DFT results

DFT (LDA) gives ScInN2 (Pmn21) (+2.4% uniaxial strain along [001], other dimensions held) an electron effective mass of 0.35 electron masses.
PET-MAD-S 1.6 (machine-learned potential) gives Ge2Bi2Te5 (Cm) a volume of 33 Å³ per atom.
optB88-vdW gives CaSrAsI (Pmm2) an electron effective mass of 0.27 electron masses.
MACE-MPA-0 (machine-learned potential) predicts that Mg4GeSiO8 (P3m1) has a lowest optical phonon at the zone centre (negative if imaginary) of 131.5 cm⁻¹.
DFT-PBE predicts that Ruddlesden-Popper Sr2TiO4 (I4/mmm) has a volume of 14 Å³ per atom. As measured, it has a volume of 13.58 Å³/atom (diffraction).
rigid-ion Morse (force field) predicts that TiSi2O6 (C222) (at p = 12 GPa) has a volume of 14 Å³ per atom.
DFT-PBE gives LaNi2As2 (P4/nmm) (-2.4% biaxial strain in the (001) plane) a strain normal to the (001) plane of 2.719 %.
DFT-PBEsol predicts that Ti2ZrHfO8 (Pm) (ε_[010] = +3%, uniaxial) has an electron effective mass of 1.36 electron masses.
DFT-PBE predicts that K2PdF4 (potassium tetrafluoropalladate(II)) (I4/mmm) (biaxial ε∥ = -2%, (001) plane) has a density of states within about 0.2 eV of the Fermi level of 0.259 states/eV per atom, an energy relative to the unstrained cell of 3.944 meV/atom and a mean in-plane stress, positive in tension of -1.508 GPa.
DFT-PBE predicts that Ir2Co2GeSi3 (Pm) (lattice fixed to that of Co2Ni2GeSi3) has a density of states within about 0.2 eV of the Fermi level of 0.508 states/eV per atom.
DFT-PBE gives PtFeLaGe2 (I-4m2) (biaxial ε∥ = +1.5%, (001) plane) a magnetic moment of 0.5 μB per atom.
SevenNet-0 (machine-learned potential) predicts that ZrAl2CaO6 (P4/mmm) has a volume of 10 Å³ per atom.